HSE06 gives Mn<sub>2</sub>N (No. 194) ((0001) in-plane biaxial strain of +3.6%, no out-of-plane cell relaxation) a calculated bandgap energy of 0.00 eV. r2SCAN50 predicts that Cd5Hg3S8 (P3m1) (-3% biaxial strain in the (0001) plane, other dimensions held) has a calculated bandgap energy of 3.77 eV. PBEsol gives MoPt4 (I4/m) (+0.5% biaxial strain in the (001) plane) a calculated bandgap energy of 0.00 eV. evGW@r2SCAN predicts that AgCu<sub>2</sub>PS<sub>4</sub> (No. 31) (uniaxial [010] strain of +1.6%) has a calculated bandgap energy of 2.24 eV. HSE06 gives ZnPbO3 (R-3) a calculated bandgap energy of 1.39 eV. r2SCAN predicts that Ca<sub>2</sub>HgZnS<sub>4</sub> (No. 160) has a calculated bandgap energy of 1.41 eV. PBEsol gives LiSrAs (No. 187) (fixed LiSrP cell) a calculated bandgap energy of 0.60 eV. GLLB-SC gives Cs<sub>2</sub>TlCl<sub>3</sub> (No. 71) (biaxially strained by -0.75% in the (001) plane) a calculated bandgap energy of 6.91 eV. HSE06 gives Mg<sub>2</sub>SeTe (No. 123) (+3.38% shear deformation between [100] and [001]) a calculated bandgap energy of 1.26 eV. HSE06 gives Ge<sub>3</sub>Si<sub>5</sub> (No. 160) a calculated bandgap energy of 0.95 eV. HISS gives Mo<sub>4</sub>Cu (No. 2) a calculated bandgap energy of 0.00 eV. HSEsol predicts that FrK<sub>4</sub>Br<sub>5</sub> (No. 71) (uniaxial [010] strain of +3.6%) has a calculated bandgap energy of 5.12 eV. PBEsol gives Co<sub>3</sub>N (No. 182) (uniaxial [0001] strain of -0.75%) a calculated bandgap energy of 0.00 eV. r2SCAN gives Ba<sub>3</sub>CaSe<sub>4</sub> (No. 123) (uniaxial [110] strain of -1.5%) a calculated bandgap energy of 2.25 eV. BEEF-vdW gives MgZnO<sub>2</sub> (No. 123) (uniaxial [110] strain of -1.5%) a calculated bandgap energy of 1.60 eV. In experiments on MgZnO2 (alloy, P63mc), the band gap is 4.5 eV (film). HSE06+D3(BJ) predicts that Sb2STe2 (C2/m) has a calculated bandgap energy of 0.49 eV. GW (G0W0 from r2SCAN) gives Cu<sub>2</sub>AlBSe<sub>4</sub> (No. 82) (+3% [001] uniaxial strain, lateral dimensions fixed) a calculated bandgap energy of 2.07 eV. HSE06 gives Pb2Sn2Se2TeS (Cm) a calculated bandgap energy of 0.59 eV. evGW0@r2SCAN predicts that VAsO<sub>5</sub> (No. 129) has a calculated bandgap energy of 4.38 eV. SCAN gives HfSnS<sub>2</sub>Te<sub>2</sub> (No. 156) a calculated bandgap energy of 0.00 eV. LAK gives K₃RbCs₂TeS₂Se₃ (P1) a calculated bandgap energy of 1.37 eV. HSE06 gives Rb<sub>2</sub>ThPbSeS<sub>3</sub> (No. 6) (fixed K<sub>2</sub>ThPbSeS<sub>3</sub> cell) a calculated bandgap energy of 2.43 eV. HSE06 gives Ti<sub>2</sub>TaCu<sub>6</sub> (No. 191) a calculated bandgap energy of 0.00 eV. DD-r2SCANH predicts that Ca<sub>2</sub>VAsO<sub>7</sub> (No. 8) has a calculated bandgap energy of 6.99 eV.